Poisson's ratio: theory against experiment

### t-Se
| source | value | notes |
|---|---|---|
| experiment | 0.27 | - |
| PET-OMat-S (machine-learned potential) | 0.203 | calculated |
| PBE | 0.224 | calculated |
| r²SCAN | 0.27 | calculated |

### rock-salt VC
| source | value | notes |
|---|---|---|
| experiment | 0.22 | 298 K |
| WC | 0.218 | calculated |
| PBE | 0.219 | calculated |
| PBEsol | 0.218 | calculated |

### cubic Y2O3 (Ia-3)
| source | value | notes |
|---|---|---|
| experiment | 0.296 | ceramic, dynamic elastic sphere resonance |
| PBE | 0.303 | calculated |
| PBE0 | 0.302 | calculated |
| r²SCAN | 0.307 | calculated |

### celsian (BaAl2Si2O8)
| source | value | notes |
|---|---|---|
| experiment | 0.32 | celsian, 298 K |
| r²SCAN | 0.31 | calculated |

### face-centered cubic La
| source | value | notes |
|---|---|---|
| experiment | 0.28 | fcc, polycrystal, derived from measured elastic moduli |
| PBEsol | 0.231 | calculated |
| PBE | 0.252 | calculated |
| LDA | 0.233 | calculated |

### Ruddlesden–Popper SrDy2Al2O7
| source | value | notes |
|---|---|---|
| experiment | 0.257 | polycrystal, sound velocity |
| r²SCAN | 0.24 | calculated |

### Os (P63/mmc)
| source | value | notes |
|---|---|---|
| experiment | 0.25 | hexagonal, 293 K |
| experiment | 0.253 | A3 (hcp) |
| LDA | 0.236 | calculated |
| PBE | 0.233 | calculated |
| PBEsol | 0.239 | calculated |

### rock-salt TiC (Fm-3m)
| source | value | notes |
|---|---|---|
| experiment | 0.19 | - |
| experiment | 0.182 | rock salt |
| PBE | 0.212 | calculated |
| PBE0 | 0.198 | calculated |
| PBEsol | 0.214 | calculated |

### Ag (Fm-3m)
| source | value | notes |
|---|---|---|
| experiment | 0.37 | fcc |
| experiment | 0.369 | - |
| experiment | 0.367 | fcc |
| PBE | 0.362 | calculated |
| LDA | 0.372 | calculated |
| HSE06 | 0.353 | calculated |

### beta-brass (CuZn)
| source | value | notes |
|---|---|---|
| experiment | 0.356 | 298 K, adiabatic, Hill average of single-crystal elastic constants, ultrasonic |
| LDA | 0.382 | calculated |
| PBEsol | 0.374 | calculated |
| PBE | 0.368 | calculated |

### rock-salt KF
| source | value | notes |
|---|---|---|
| experiment | 0.274 | 298 K |
| experiment | 0.275 | NaCl structure, polycrystal, 298 K, Voigt-Reuss-Hill average of single-crystal constants, from single-crystal elastic constants |
| experiment | 0.28 | - |
| PBEsol | 0.272 | calculated |
| r²SCAN | 0.28 | calculated |
| PBE0 | 0.264 | calculated |

### alpha-Cr2O3
| source | value | notes |
|---|---|---|
| experiment | 0.276 | α-Al2O3 type (trigonal), single crystal, 293 K, Hill average, ultrasonic pulse |
| HSE06 | 0.275 | calculated |
| PBE | 0.293 | calculated |
| PBEsol | 0.308 | calculated |